Crystal  Space group  System  Functional  Remark  Result  measured
TaPt5  P-62m  on the lattice of TaAu5  PBEsol  -  electronic density of states near the Fermi level (within about 0.2 eV) 0.866 states/eV per atom  -
N3Cl  Cmc2_1  -  HSE06+D3  -  atomic volume 18.5 Å^3/atom  -
WVS2Se2  P-3m1  -  r2SCAN+D3(BJ)  -  bulk modulus K 54 GPa  -
La2AgAuO4  P-1  -1% uniaxial strain along [010]  HSE06  -  CBM effective mass 0.60 m0  -
ZnAu2SiS3Se  Cm  -  PET-OMat-S (machine-learned potential)  -  lowest zone-center optical phonon frequency (negative if imaginary) 32.51 1/cm  -
Fe2V  I4/mmm  -  SevenNet-0 (machine-learned potential)  -  bulk modulus K 209 GPa  -
ZnLi2Br2I2  P1  +2% axial strain in the [010] direction  r2SCAN  -  directional harmonic mean hole mass ⟨1/mh*⟩⁻¹ 1.218 m0; strain energy 0.417 meV atom⁻¹; uniaxial stress σ (positive in tension) 0.221 GPa  -
MnFe5Pt2  Pmmm  -  BLYP  doubtful: it includes the strain energy of another functional's geometry  E_f -0.10 eV atom⁻¹  -
Ta6V2HfC6  Immm  -2.4% biaxial strain parallel to (010)  r2SCAN  -  longest Hf–neighbour distance in the first coordination sphere 2.196 Å; perpendicular strain ε⊥ along the (010) normal 2.032 %  -
InAuCuPd  Pmmm  -  rev-vdW-DF2  -  atomic volume 16.2 Å^3/atom  -
AlCu2Ti  P4/mmm  -  HISS  without LO-TO splitting  ω_max(Γ) 282 1/cm  -
cubic antiperovskite SnBa3O  -  +3% biaxial strain parallel to (001)  SCAN+rVV10  -  atomic volume 33.4 Å^3/atom  unstrained SnBa3O (Pm-3m): volume 32.34 Å³/atom (diffraction)
BiAgSr2  Fm-3m  -  PBEsol  -  E_f -0.64 eV atom⁻¹  -
AlZnCo2Rh2Ti2  P-4m2  -  PBEsol  -  electronic density of states near the Fermi level (within about 0.2 eV) 0.605 states/eV per atom; Hill-averaged shear modulus GH 64.80 GPa; aggregate Young's modulus Y (VRH) 176.1 GPa; elastic constant C11 326.1 GPa; elastic constant C12 107.5 GPa; elastic constant C13 188.7 GPa  -
AgLi2P  Cmcm  -  r2SCAN  -  calculated energy band gap 0.28 eV  -
Ru2PuSi2  Fmmm  -  PBEsol+SOC  not the ground state  calculated energy band gap 0.00 eV  -
SiHBr3  P6_3  P = 8 GPa  LDA  without LO-TO splitting  ω_max(Γ) 2290 1/cm  -
ScSeF  C2/m  -  PBEsol  doubtful: it includes the strain energy of another functional's geometry  E_f -2.60 eV atom⁻¹  -
RuMo8  I4/mmm  -  SevenNet-0 (machine-learned potential)  -  bulk modulus K 257 GPa  -
Nb2TaS3Se3  P3m1  -  LDA  doubtful: it includes the strain energy of another functional's geometry  E_f -1.02 eV atom⁻¹  -
CaCdAs  C2/m  -  HSE06  -  calculated energy band gap 1.15 eV  -
SiH2Br2  C2/c  P = 2 GPa  HSE06+D3  -  longest Br–neighbour distance in the first coordination sphere 2.212 Å; volume change -21.12 %  -
Cu3Au3P2S8  P1  -  MS0  -  calculated energy band gap 1.78 eV  -
PbTiSr2O6  R-3  -  r2SCAN  -  atomic volume 13.3 Å^3/atom  -
Ni5PdFe2  Pbam  -0.5% biaxial strain parallel to (001)  PBEsol  -  magnetic moment 1.18 μB per atom  -
As2S3  Pnma  -  r2SCAN+rVV10  doubtful  directional harmonic mean hole mass ⟨1/mh*⟩⁻¹ 0.843 m0  -
ordered Mg0.75Cd0.25F2  Cmmm  +3% biaxial strain parallel to (100)  LDA  -  CBM effective mass 0.54 m0  -
Ni2MnSb  P4/mmm  -  r2SCAN  -  electronic density of states near the Fermi level (within about 0.4 eV) 0.663 states/eV per atom; highest spin magnetic moment among all atomic sites 3.794 Bohr magnetons  -
half-Heusler PdTiGe  -  -  PET-OMat-S (machine-learned potential)  -  bulk modulus K 135 GPa  -
CGe13Si2  P3m1  +2% biaxial strain parallel to (0001)  r2SCAN  -  electronic density of states near the Fermi level (within about 0.4 eV) 0.062 states/eV per atom; strain energy 9.544 meV atom⁻¹; direction-averaged in-plane stress σip (positive for tension) 3.613 GPa  -
Ga2Al2NP3  P3m1  -1.5% uniaxial strain along [0001]  HSE06  -  calculated direct gap Eg,dir 1.007 eV; strain energy 2.974 meV atom⁻¹; uniaxial stress σ (positive in tension) -3.095 GPa  -
PbMn3  Pm-3m  -  r2SCAN+rVV10  not the ground state  E_f 0.19 eV atom⁻¹  -